- Ga2In4P3As3 (space group Cm, no. 8): r²SCAN a 13.74 angstrom, lattice constant b 4.131 angstrom, c-axis length 11.74 angstrom, density 5.053 g/cm³, average nearest-neighbor distance 2.461 angstrom, ∠(a, c) of the conventional cell 115.3 deg
- HfSSe (space group P3m1, no. 156), P_Se, 1 in 9: r2SCAN+D3(BJ) a 3.673 angstrom, c-axis length 5.975 angstrom, average distance from the impurity site to the 3 nearest atoms 2.533 angstrom, ΔV/V (per-atom volumes) -1.426 %
- KTiS2 (space group R-3m): GGA-PBE a 3.657 angstrom, c-axis length 21.85 angstrom, density 2.974 g/cm³, average nearest-neighbor distance 2.664 angstrom, minimum nearest-neighbour distance 2.520 angstrom
- GeSi2N4 (space group Pm, no. 6): GGA-PBE a 7.785 angstrom, lattice constant b 2.985 angstrom, c-axis length 7.815 angstrom
- PbMgSSe (space group R3m, no. 160): GGA-PBE a 4.034 angstrom, c-axis length 20.28 angstrom, density 5.970 g/cm³, average nearest-neighbor distance 2.795 angstrom, minimum nearest-neighbour distance 2.667 angstrom
- Zn3CdO4 (space group P3m1, no. 156), under +0.75% of biaxial strain in the (0001) plane: GGA-PBEsol a 3.318 angstrom, c-axis length 10.84 angstrom
- Ni2Pt, slab cut parallel to the (110) plane, about 8 Å thick ({100} on the underlying cubic axes): GGA-PBEsol a 3.738 angstrom, lattice constant b 10.37 angstrom, average nearest-neighbor distance 2.427 angstrom, vertical height h between the lowest and highest atoms 5.629 angstrom
- Al4BAs5 (space group Cm, no. 8), Mg_Al (site 3 of 4), 1 in 12: r²SCAN a 6.756 angstrom, lattice constant b 3.904 angstrom, c-axis length 16.32 angstrom, average distance from the impurity site to the 4 nearest atoms 2.534 angstrom, ΔV/V (per-atom volumes) 0.833 %
- Ga4P2AsSb (space group R3m), Se substituting for As, 1 in 4: GGA-PBEsol a 4.033 angstrom, c-axis length 39.24 angstrom, average distance from the impurity site to the 4 nearest atoms 2.555 angstrom, ΔV/V (per-atom volumes) 1.203 %
- Ge2InSbSe5 (space group P3m1, no. 156): rev-vdW-DF2 a 3.986 angstrom, c-axis length 16.37 angstrom
- Ta4HfC5 (space group R-3m, no. 166): GGA-PBEsol a 3.163 angstrom, c-axis length 38.67 angstrom
- TiO2 (space group P6422, no. 181): r²SCAN a 5.710 angstrom, c-axis length 6.274 angstrom
- Mg2SiGeO6 (space group Cm, no. 8): GGA-PBE a 11.03 angstrom, lattice constant b 2.911 angstrom, c-axis length 6.438 angstrom
- Al2GaN3 (space group P-3m1, no. 164), S_N (site 4 of 4), 1 in 24: GGA-PBE a 2.955 angstrom, c-axis length 14.56 angstrom, average distance from the impurity site to the 6 nearest atoms 2.276 angstrom, ΔV/V (per-atom volumes) 3.555 %
- Ni9PtFe2 (space group P-3m1, no. 164): GGA-PBE a 5.073 angstrom, c-axis length 6.195 angstrom, density 10.04 g/cm³, average nearest-neighbor distance 2.494 angstrom, minimum nearest-neighbour distance 2.473 angstrom
- TiZrC2 (space group R-3m, no. 166), P_C, 7.14% P: GGA-PBE a 3.248 angstrom, c-axis length 15.78 angstrom, average distance from the impurity site to the 6 nearest atoms 2.432 angstrom, ΔV/V (per-atom volumes) 3.218 %
- hexagonal-diamond Ge (space group P63/mmc, no. 194): GGA-PBEsol a 4.007 angstrom, c-axis length 6.600 angstrom, density 5.257 g/cm³, average nearest-neighbor distance 2.457 angstrom, closest contact distance among atoms other than hydrogen 2.457 angstrom; vs lab value: Ge (P63/mmc): a = 3.986, c = 6.577 Å (nanostructure, synchrotron X-ray diffraction); Ge (diamond type, Fd-3m): density = 5.35 g/cm³
- A-type Y2O3 (space group P-3m1): r²SCAN a 3.656 angstrom, c-axis length 5.848 angstrom
- O3-CoNaO2: GGA-PBEsol a 2.890 angstrom, c-axis length 15.37 angstrom, density 5.107 g/cm³, average nearest-neighbor distance 2.022 angstrom, minimum nearest-neighbour distance 1.925 angstrom; vs lab value: a = 2.88, c = 15.58 Å (rhombohedral, ABCABC oxygen packing, powder)
- Bi2Sb2Se3Te3 (space group R3m, no. 160), I_Te (site 2 of 3), 16.7% I: rVV10 a 4.342 angstrom, c-axis length 59.73 angstrom, average distance from the impurity site to the 3 nearest atoms 3.197 angstrom, ΔV/V (per-atom volumes) 1.607 %
- MoTaSe4 (space group P-3m1, no. 164): r2SCAN+D3(BJ) a 3.378 angstrom, c-axis length 25.88 angstrom
- Ge3C2S2 (space group P3, no. 143): GGA-PBEsol a 9.577 angstrom, c-axis length 3.313 angstrom
- Bi4S3Te3 (space group Cm, no. 8): GGA-PBEsol a 19.44 angstrom, lattice constant b 4.180 angstrom, c-axis length 7.222 angstrom, density 7.503 g/cm³, average nearest-neighbor distance 2.914 angstrom, ∠(a, c) of the conventional cell 97.23 deg
- AlGaScInO6 (space group R3, no. 146), Mg_In, 1 in 4: GGA-PBEsol a 5.107 angstrom, c-axis length 13.93 angstrom, average distance from the impurity site to the 6 nearest atoms 2.143 angstrom, ΔV/V (per-atom volumes) -0.957 %
- villiaumite (NaF): GGA-PBEsol a 4.628 angstrom, density 2.814 g/cm³, average nearest-neighbor distance 2.314 angstrom, average distance between Na and its 6 nearest neighbours 2.314 angstrom; vs lab value: a = 4.634 Å (villiaumite, rock salt, 298 K, X-ray diffraction), density = 2.79 g/cm³ (villiaumite, cubic)
- Al2CoZr6 (space group P-62m, no. 189): GGA-PBEsol a 7.858 angstrom, c-axis length 3.285 angstrom, density 6.240 g/cm³, average nearest-neighbor distance 2.752 angstrom, average distance between Al and its 11 nearest neighbours 3.001 angstrom; vs lab value: a = 7.93, c = 3.31 Å (β1-K2UF6 type, X-ray powder diffraction), density = 6.08 g/cm³ (β1-K2UF6 type, X-ray density, X-ray powder diffraction)
- 1T-PtSeS: PBE+D3(BJ) a 3.678 angstrom, c-axis length 4.702 angstrom, density 9.229 g/cm³, average nearest-neighbor distance 2.450 angstrom, average distance between S and its 3 nearest neighbours 2.428 angstrom
- Sc2In3AlN6, (010) film, about 10 Å thick (on the ordered crystal's own axes): GGA-PBEsol a 5.490 angstrom, lattice constant b 5.549 angstrom, average nearest-neighbor distance 2.120 angstrom, vertical height h between the lowest and highest atoms 7.908 angstrom
- CuGaI4 (space group I-4): GGA-PBE a 6.623 angstrom, c-axis length 11.41 angstrom; vs lab value: a = 6.123, c = 11.497 Å (diffraction)
- Ga3InO6 (space group Cm, no. 8): GGA-PBE a 12.80 angstrom, lattice constant b 3.177 angstrom, c-axis length 6.010 angstrom, ∠(a, c) of the conventional cell 102.9 deg
- Hf3CN2 (space group P2/m, no. 10), B_N (site 2 of 3), 1 in 8: r²SCAN a 5.606 angstrom, lattice constant b 3.239 angstrom, c-axis length 7.933 angstrom, average distance from the impurity site to the 6 nearest atoms 2.289 angstrom, ΔV/V (per-atom volumes) 1.675 %
- PtZr3S8 (space group R-3m, no. 166): GGA-PBE a 7.412 angstrom, c-axis length 17.24 angstrom